First-principles data

crystal, symmetry, system, lab value, theory, V/N [Å³/atom]
CaMgLaGa, F-43m, -, -, LAK, 28.9
Ca2VI6, P-31m, -, -, PET-OMat-S+D3(BJ) (machine-learned potential), 36.5
Pd3Pt3GeSi2, P-6, -, -, LAK, 15.3
TiIrRhPb, I-4m2, -, -, PET-OMat-S (machine-learned potential), 16.6
Hf2ZrTi3N6, C2/m, uniaxially strained by -0.8% along [100], -, PET-MAD-S 1.6 (machine-learned potential), 10.7
Cu3Sn, P63/mmc, -1% biaxial strain in the (0001) plane, "unstrained Cu3Sn (Cmcm): volume = 14.29 Å³/atom (293 K, diffraction)", DFT-HSE06, 14.3
ErAlO3, R-3c, -, -, SevenNet-0 (machine-learned potential), 10.2
La2ZnCd, Pmm2, -, -, r²SCAN+rVV10, 26.8
NiCuPb2, P-3m1, -, -, PET-OMat-S (machine-learned potential), 20.1
V4W, R-3m, at 12 gigapascals, -, DFT-r2SCAN, 13.1
TiAl2, P2_1/m, -, TiAl2 (Cmmm): volume = 16.09 Å³/atom (diffraction), HISS, 15.8
Ba3Ca3Se5S, Cm, -, -, DFT-PBEsol, 29.4